DFT results

When TiMo3 (Fm-3m) is calculated with DFT (LDA), the calculated band gap is 0.00 eV.
We ran evGW0@r2SCAN on orthorhombic CsAg2F3 (Immm, orthorhombic) and found that its calculated band gap is 3.07 eV.
We ran DFT (LDA) on orthorhombic Ti2NbAl5 (Pmmm, orthorhombic) and found that its calculated band gap is 0.00 eV.
When hexagonal MoP (molybdenum monophosphide) (P-6m2, hexagonal) (+1.5% equibiaxial strain in (0001), other strain components zero) is calculated with WC, the calculated band gap is 0.00 eV. In the lab, unstrained MoP (P-6m2) shows a band gap of 0 eV (a metal, no gap).
When cubic perovskite potassium metatantalate is calculated with PBEsol0, the calculated band gap is 4.16 eV. When it is measured, the band gap is 3.5 eV (perovskite).
When tetragonal ordered Hf1.5Ti0.5Rh (P4mm, tetragonal) (biaxially strained by -2.25% in the (001) plane) is calculated with DFT-HSE06, the calculated band gap is 0.00 eV.
When orthorhombic SrSn4Se2S3 (Immm, orthorhombic) (in the SrPb4Se2S3 lattice) is calculated with evGW0@PBEsol, the calculated band gap is 0.55 eV.
We ran r2SCAN0 on rhombohedral ZnIn2SnO6 (R3, rhombohedral) (uniaxial [0001] strain of -1.2%) and found that its calculated band gap is 4.10 eV.
When tetragonal CsRb2MnO4 (I-4, tetragonal) (in the CsRb2ReO4 lattice) is calculated with DFT-PBEsol, the calculated band gap is 1.11 eV.
When InAl7N5AsP2 (Pm) (+2% uniaxial strain along [010], other dimensions held) is calculated with DFT-HSE06, the calculated band gap is 0.56 eV.
We ran DSH on Sc2Te2Se (Cc) (+1.5% shear strain between [010] and [001]) and found that its calculated band gap is 1.35 eV.
We ran DFT-r2SCAN on monoclinic ordered Cs0.5K1.5AuP (Pm, monoclinic) and found that its calculated band gap is 1.09 eV.
We ran PBEsol+SOC on hexagonal MnPd5 (P-62m, hexagonal) (remark: not the ground state) and found that its calculated band gap is 0.00 eV.
When In4Pd4BiSb3 (P-43m) is calculated with revTPSS, the calculated band gap is 0.00 eV.
When cubic Cu (copper) (Fm-3m, cubic) (+1.5% equibiaxial strain in (110), other strain components zero) is calculated with HSE12, the calculated band gap is 0.00 eV. In the lab, unstrained Cu (Fm-3m) shows a band gap of 0 eV (a metal, no gap).
When tetragonal CuGaCl4 (I-4, tetragonal) (biaxially strained by -2% in the (001) plane) is calculated with MS2, the calculated band gap is 2.25 eV.
We ran optB88-vdW on monoclinic ordered Hf0.5Zr0.5SeTe (Cm, monoclinic) (biaxially strained by -3% in the (100) plane) and found that its calculated band gap is 0.00 eV.
When orthorhombic KRbZnSnTe4 (I222, orthorhombic) is calculated with DFT-PBEsol, the calculated band gap is 0.56 eV.
We ran B3PW91 on tetragonal BSi2As (I-42d, tetragonal) (biaxially strained by +0.75% in the (001) plane) and found that its calculated band gap is 1.09 eV.
When tetragonal ordered Cd0.75Hg0.25TlCl (I-42m, tetragonal) (biaxially strained by +2.4% in the (001) plane) is calculated with DFT-HSE06, the calculated band gap is 0.00 eV.
When triclinic ordered Cd0.5Zn0.5GeSb0.5P1.5 (P1, triclinic) (pressure: 8 GPa) is calculated with DFT-HSE06, the calculated band gap is 1.41 eV.
When cubic PtRhSi (F-43m, cubic) is calculated with DFT-HSE06, the calculated band gap is 0.00 eV.
When Ti2InAlC (P4/mmm) (on the lattice of Sc2InAlC) is calculated with DFT-HSE06, the calculated band gap is 0.00 eV.
When A-type lanthanum sesquioxide (uniaxial [11-20] strain of -3%) is calculated with DFT-HSE06, the calculated band gap is 5.23 eV. Experiment gives unstrained La2O3 (hexagonal, P-3m1) a band gap of 5.8 eV.
We ran DFT-PBEsol on NaCl-type magnesium selenide (uniaxially strained by +3.6% along [001], zero transverse strain) and found that its calculated band gap is 1.56 eV. In experiments on unstrained MgSe (zincblende, F-43m), the band gap is 4.0 eV.
We ran DFT-HSE06 on LaLuAg2Cu2Zn6 (Imm2) (-0.8% biaxial strain in the (010) plane) and found that its calculated band gap is 0.00 eV.
We ran DFT-HSE06 on rhombohedral CaHg2Zn2Te5 (R3m, rhombohedral) and found that its calculated band gap is 1.02 eV.
We ran DFT-HSE06 on trigonal CsPdO6Cl (P312, trigonal) and found that its calculated band gap is 3.30 eV.
When monoclinic GaBiTe2 (C2/m, monoclinic) is calculated with GW (G₀W₀@HSE06), the calculated band gap is 0.36 eV.
When A15 trivanadium silicide (uniaxial [110] strain of -2%) is calculated with DFT-HSE06, the calculated band gap is 0.00 eV. When unstrained V3Si (Pm-3n) is measured, the band gap is 0 eV (a metal, no gap).
We ran mBJ on rhombohedral ordered Ga0.5Al0.5N (R-3m, rhombohedral) (uniaxial [0001] strain of +2.25%) and found that its calculated band gap is 3.24 eV.
We ran rev-vdW-DF2 on orthorhombic MgLa2N2 (Fmmm, orthorhombic) and found that its calculated band gap is 0.00 eV.